Hg3(AsO4)I in P21 by HSE06+D3 → energy of formation -0.70 eV per atom
PdSnTe in Pca21 by r2SCAN+rVV10 → energy of formation -0.45 eV per atom
intermetallic K4Au5Sn in Cm by r2SCAN → energy of formation -0.35 eV per atom
beta-Mg2Si by HSEsol → energy of formation -0.19 eV per atom [expt.: formation enthalpy = -67 kJ/mol, or -0.23 eV/atom]